CsCN4O2 in P-1 | HSE12 | computed lowest direct bandgap: 3.023 eV
Ca2MgPAs in Cmc21, (010) surface, film thickness 7.9 Å | HSE06 | computed lowest direct bandgap: 1.652 eV
AgHg2AlS4 in I-42m, (100) surface, film thickness 11.5 Å | PBEsol | computed lowest direct bandgap: 1.322 eV
BeZnS2 in Pmn21, (110) surface, film thickness 9.7 Å | HSE06 | computed lowest direct bandgap: 3.156 eV
cadmium telluride (CdTe) in Pbca | HSE06 | computed lowest direct bandgap: 1.636 eV; vs expt.: CdTe (sphalerite, F-43m): band gap = 1.5 eV (at Γ)
potassium uranate (K2UO4) in I4/mmm, (001) surface, film thickness 13.2 Å | HSEsol | computed lowest direct bandgap: 4.151 eV
Ba2ThS6 in P42/nmc, (100) surface, 5.5 Å film | HISS | computed lowest direct bandgap: 3.508 eV; vs expt.: bulk Ba2ThS6 (P42/nmc): band gap = 2.46 eV (optical measurement)
CuGa2AsTe2, thin film exposing the (100) face, film thickness ~10 Å, plane indexed on the ordered lattice, Bi replacing the outermost As atoms | HSE06 (remark: doubtful) | computed lowest direct bandgap: 0.362 eV
HfSnGe2O8 in Cmmm, (010) surface, film thickness 9.9 Å | HSE06 | computed lowest direct bandgap: 3.264 eV
ordered K0.8Na0.2At in R-3m, (11-20) surface, film thickness 10.0 Å | HSEsol | computed lowest direct bandgap: 3.582 eV
Sn2TeS6 in P-31m | HSE12s | computed lowest direct bandgap: 2.014 eV
anatase titania in I41/amd | TASK | computed lowest direct bandgap: 3.341 eV; vs expt.: smallest direct gap = 3.5 eV (anatase)
Y2Zr2O7 in C2/m, (010) surface, 9.4 Å film | HSE12 | computed lowest direct bandgap: 5.668 eV
H3OBr in R3m, sheet, 1 layer | TASK (remark: doubtful: the result may have an error that comes from the set-up or the analysis) | computed lowest direct bandgap: 7.639 eV
Rb2HgGeSe4 in I-4, (100) surface, film thickness 3.9 Å | N12-SX | computed lowest direct bandgap: 2.384 eV
InAlSe3 in R3m, nanosheet, 1L | HSE06+D3(BJ) | computed lowest direct bandgap: 1.676 eV | hole effective mass (harmonic mean over directions): 0.762 m_0
NaMg2InSe4 in I-42m, (100) surface, film thickness 12.5 Å | PBEsol | computed lowest direct bandgap: 1.327 eV
strontium trisulfide (SrS3) in Aea2 | optB88-vdW | computed lowest direct bandgap: 0.898 eV
RbMgAgTe2 in I-4m2, (100) surface, film thickness 13.4 Å | r2SCAN (remark: doubtful: the cells may differ in a second way, such as a distortion that only some of them made, so their differences needn't come from the stated change) | computed lowest direct bandgap: 1.984 eV
tin(II) chloride (SnCl2) in C2/m, nanosheet, 1L | HSE12 | computed lowest direct bandgap: 3.749 eV; vs expt.: bulk SnCl2 (Pnma): band gap = 3.9 eV (300 K, diffuse reflectance)
B5PAs2Sb2 in Imm2 | HSE06 | computed lowest direct bandgap: 1.063 eV
Ca2HfO4 in Pbam, (100) surface, film thickness 11.4 Å | vdW-DF-C09 | computed lowest direct bandgap: 2.660 eV
In4AlN2As3 in R3m, (11-20) surface, 5.9 Å film | HSE12 | computed lowest direct bandgap: 1.526 eV
Bi2Ge2O7 in C2/m, (110) surface, film thickness 11.3 Å | PBEsol | computed lowest direct bandgap: 2.276 eV